Calculated properties

Compound & Symmetry & Case & Method & Result & measured \\
\hline
CaLaCoAlO6 & R3 & - & r2SCAN+U & theoretical electronic band gap 1.4 eV & - \\
TlY₂F₇ & Cmmm & - & r2SCAN0 & theoretical electronic band gap 7.6 eV & - \\
MgNiSi₂ & C222₁ & - & r2SCAN meta-GGA & theoretical electronic band gap 0.0 eV & - \\
Hf₂BTe₂ & R-3m & - & r2SCAN+rVV10 & theoretical density 9.24 g/cm³; energy above the lowest-energy combination of other phases 172 meV/atom; E_coh per atom 5.72 eV per atom; DOS(E_F) 0.24 per eV per atom & - \\
Bi₂SiO₅ & Cmc2₁ & - & r2SCAN+rVV10 & net spin moment 0.0 μ_B/atom & - \\
2H-NbSe₂ & - & - & vdW-DF-cx & E_form -0.9 eV per atom & - \\
Hf₃InN & Pm-3m & - & r2SCAN meta-GGA & theoretical density 12.53 g/cm³; energy above the lowest-energy combination of other phases 166 meV/atom; E_coh per atom 6.11 eV per atom; DOS(E_F) 0.56 per eV per atom & - \\
HfVAl & R-3m & spin-paired calculation & r2SCAN meta-GGA & atomic volume 17 Å^3/atom & - \\
CdAl₂Se₄ & P-42m & - & the learned potential PET-MAD, at its own relaxed structure and not DFT's & equilibrium volume V_0 from a machine-learned potential 28.12 Å^3/atom; ML-potential formation energy E_form -0.746 eV per atom; machine-learning force field (MLFF) energy above rival phases 234 meV/atom & CdAl2Se4 (I-4): volume 25.20 Å³/atom (diffraction) \\
RbRuI₃ & P6₃/mmc & - & r2SCAN meta-GGA & atomic volume 37 Å^3/atom & - \\
CsCrCl₃ & C222₁ & - & r2SCAN+rVV10 & highest magnetic moment on any atom 3.43 μB; spontaneous magnetization 0.00 T; lowest energy among non-FM spin configurations, referenced to FM -19.4 meV per magnetic atom & CsCrCl3 (phase not stated): ordered moment 3.2 μB (for Cr, neutron diffraction) \\
RuSi₄P₄ & P1 & - & evGW0 & theoretical electronic band gap 1.9 eV & optical gap 1.9 eV (at an unstated temperature, by diffuse reflectance) \\
Na₃PaSe₄ & P2/c & - & r2SCAN+rVV10 & shear modulus 19 GPa; E 48 GPa & - \\
MnSbO4 & P21/c & - & a test of r2SCAN+U's magnetic order (no splitting calculated) & mean altermagnetic spin-splitting energy calculated with the HSE06 hybrid functional 0.000 eV & - \\
CdB₂O₃F₂ & P31m & - & HSE06 hybrid DFT & theoretical electronic band gap 4.8 eV & - \\
FeOCl & Imm2 & - & r2SCAN+U & net spin moment 0.0 μ_B/atom & - \\